First-principles data

* Sc2SbTe [P4/mmm, tetragonal], Te-site Se (Se_{Te}), 1 in 8: LDA (remark: doubtful: it includes the strain energy of another functional's geometry) substitutional energy -0.95 eV
* La4Bi3Te [I4/mmm], Fe substituting for Bi (site 1 of 2), 1 in 12: r2SCAN+rVV10 substitutional energy 5.13 eV
* Pt3TeS5 [Cm, monoclinic]: rVV10 bulk modulus B0 50 GPa
* SnGe3C2 [P3m1], (11-20) surface, 3.6 Å film: HSE06 theoretical smallest valence-to-conduction band gap at the same k-point 0.682 eV
* Ca3Ag3Ga [P-1, triclinic], Ga-site Al (Al_{Ga}), 1 in 4: PET-MAD-S 1.6 (machine-learned potential) substitutional energy 0.33 eV
* CBiO3, neutral C vacancy (V_{C}) in a sheet, 40-atom cell: HSE06 theoretical occupied-unoccupied gap 0.155 eV, total magnetic moment per cell 4 Bohr magnetons, largest single-site spin moment (m_max) 0.805 Bohr magnetons
* PtV2S6 [C2/m, monoclinic], freestanding sheet, 1 layer: MGGAC density of states within about 0.2 eV of the Fermi energy 0.163 states/eV per atom
* Sr3Ni3Ga4 [R3m, rhombohedral], (11-20) facet, 20.5 Å film: r²SCAN mean nearest-neighbour distance 2.575 Å, vertical distance between the film's topmost and bottommost nuclei 19.68 Å, closest atom–atom distance 2.287 Å
* PtNi5 [P4/mmm, tetragonal], (1 1 0) facet, 7.3 Å film: MACE-MPA-0 (machine-learned potential) E_surf 2.51 J/m2
* Mn2Fe3Ni3 [P4mm, tetragonal], Ni-site Co (Co_{Ni}) (next to 4 Fe, 4 Mn and 4 Ni), 1 in 12: r²SCAN (remark: doubtful) substitutional energy 0.23 eV
* In3S4 [Cmmm, orthorhombic]: r²SCAN volume 22.7 Å³/atom; vs experiment: In3S4 (Fd-3m): volume = 22.02 Å³/atom (diffraction)
* MoIr4Cu3Al4 [C2], (100) surface, 4.1 Å film: r²SCAN E_vac − EF 4.70 eV
* ordered Bi2Se0.5Te2.5 [P2/m, monoclinic]: B3LYP median optical transition energy E_med 2.871 eV
* HfZr2Ag [P4/mmm]: PBEsol density of states within about 0.2 eV of the Fermi energy 0.741 states/eV per atom, modulus of rigidity (Hill average) 48.45 GPa, Young's modulus (Voigt–Reuss–Hill average) 127.1 GPa, second-order elastic constant C11 184.5 GPa, second-order elastic constant C12 54.40 GPa, second-order elastic constant C13 96.36 GPa
* TiTaNbRu3 [P4mm]: HSE06 density of states within about 0.4 eV of the Fermi energy 0.505 states/eV per atom
* HfAuZn4 [P6/mmm]: PET-MAD-S 1.6 (machine-learned potential) second-order elastic constant C44 33.11 GPa, Poisson's ratio from the Hill-averaged bulk and shear moduli 0.321, isotropic aggregate VP 3.921 km s⁻¹, polycrystalline transverse sound velocity 2.014 km s⁻¹, Debye temperature (elastic) 268.7 K